DFT results

MgYScPt2 (space group I-4m2, tetragonal), +1% biaxial strain parallel to (001) by DFT-PBEsol → DOS near EF (about ±0.2 eV) 0.714 states/eV per atom, E(ε) − E(0) 1.689 meV/atom, ⟨σ∥⟩ (tension positive) 1.245 GPa
Sn3Ge5 (space group Cm), +2% biaxial strain in the (001) plane by DFT-PBEsol → DOS near EF (about ±0.2 eV) 0.085 states/eV per atom, E(ε) − E(0) 6.774 meV/atom, ⟨σ∥⟩ (tension positive) 1.948 GPa
Au3AgCu2 (space group P4/mmm, tetragonal) by WC → DOS near EF (about ±0.2 eV) 0.300 states/eV per atom
Fe3Ga (space group Immm, orthorhombic), ε_[010] = +1%, uniaxial by PBEsol+SOC → DOS near EF (about ±0.2 eV) 0.681 states/eV per atom, maximum local spin moment 2.353 μ_B, magnitude of the largest atomic orbital magnetic moment 0.071 μ_B [lab value: unstrained Fe3Ga (Fm-3m): ordered moment 1.7 μB (for Fe)]
MoFe2GaN (space group P4/mmm, tetragonal) by r²SCAN+SOC → DOS near EF (about ±0.2 eV) 0.453 states/eV per atom, maximum local spin moment 2.331 μ_B, magnitude of the largest atomic orbital magnetic moment 0.045 μ_B
InGaAsBi (space group P-4m2, tetragonal) by DFT-PBEsol → DOS near EF (about ±0.2 eV) 0.092 states/eV per atom, Hill shear modulus 20.33 GPa, Hill-averaged Young's modulus 53.38 GPa, elastic stiffness constant C11 76.70 GPa, elastic stiffness constant C12 28.52 GPa, elastic stiffness constant C13 37.07 GPa
V6Pd2CuAu (space group Amm2, orthorhombic), ε_[001] = -3%, uniaxial by optB86b-vdW → DOS near EF (about ±0.2 eV) 0.881 states/eV per atom
Zr3S2Se2Te2 (space group P3m1, trigonal) by hybrid DFT (HSE06) → DOS near EF (about ±0.2 eV) 0.105 states/eV per atom
LaScSe2 (space group R3m, rhombohedral), in the YScSe2 lattice by mBEEF → DOS near EF (about ±0.2 eV) 0.335 states/eV per atom, mean Fermi velocity ⟨vF⟩ 3.444 10⁵ m/s
Mg3Cu2ZnSi2 (space group P3m1, trigonal), in the Mg3Ir2ZnSi2 lattice by DFT (r2SCAN) → DOS near EF (about ±0.2 eV) 0.260 states/eV per atom
Mg6LaSc (space group P4/mmm, tetragonal) by DFT (r2SCAN) → DOS near EF (about ±0.2 eV) 0.525 states/eV per atom
BaCaCu2Si2 (space group P-3m1, trigonal) by N12 (remark: doubtful: it relaxed to a cell whose proportions differ from the given one's by over 8%) → DOS near EF (about ±0.2 eV) 0.771 states/eV per atom
Pt2Al3 (space group I4/mmm, tetragonal), in the Ru2Al3 lattice by hybrid DFT (HSE06) → DOS near EF (about ±0.2 eV) 0.195 states/eV per atom
NbMo2 (space group Cmcm) by optB88-vdW → DOS near EF (about ±0.2 eV) 0.538 states/eV per atom
LuHfN (space group P-6m2), on the lattice of ScHfN by DFT-PBEsol → DOS near EF (about ±0.2 eV) 0.347 states/eV per atom
WRuIr2 (space group Amm2, orthorhombic) by HSE03+SOC → DOS near EF (about ±0.2 eV) 0.337 states/eV per atom
TiPd4 (space group I4/m, tetragonal) by mBEEF → DOS near EF (about ±0.2 eV) 0.976 states/eV per atom
GdSnAl3 (space group I4mm, tetragonal) by HSE03 → DOS near EF (about ±0.2 eV) 0.506 states/eV per atom, electron spin polarization in an energy window around EF 24.04 %, maximum local spin moment 7.218 μ_B
BaCdCu2P2 (space group P-3m1, trigonal) by AM05 → DOS near EF (about ±0.2 eV) 0.157 states/eV per atom
BaAuZnGe2 (space group I4mm, tetragonal) by DFT (r2SCAN) → DOS near EF (about ±0.2 eV) 0.322 states/eV per atom, intraband plasma frequency ωp (isotropic average) 4.322 eV, ωp (basal plane) 4.342 eV, Drude plasma energy ħω_p along the c axis 4.280 eV, mean ρ0 × λ over crystal directions 20.56 10⁻¹⁶ Ω m², ρλ figure of merit for basal-plane transport 20.71 10⁻¹⁶ Ω m²
fcc Pd, ε_[110] = +1.2%, uniaxial by LDA (VWN) → DOS near EF (about ±0.2 eV) 2.268 states/eV per atom, mean Fermi velocity ⟨vF⟩ 2.894 10⁵ m/s, intraband plasma frequency ωp (isotropic average) 7.294 eV, mean ρ0 × λ over crystal directions 4.109 10⁻¹⁶ Ω m² [lab value: unstrained Pd (Fm-3m): plasma energy 6.5 eV (crystalline, Drude fit)]
YAuNiGe2 (space group I-4m2, tetragonal) by OFR2 → DOS near EF (about ±0.2 eV) 0.416 states/eV per atom
LaPd2Al3 (space group P6/mmm, hexagonal) by vdW-DF-C09 → DOS near EF (about ±0.2 eV) 0.466 states/eV per atom
W2Nb (space group Cmcm), +2.4% biaxial strain in the (100) plane, other dimensions held by DFT-PBEsol → DOS near EF (about ±0.2 eV) 0.451 states/eV per atom, E(ε) − E(0) 35.34 meV/atom, ⟨σ∥⟩ (tension positive) 13.75 GPa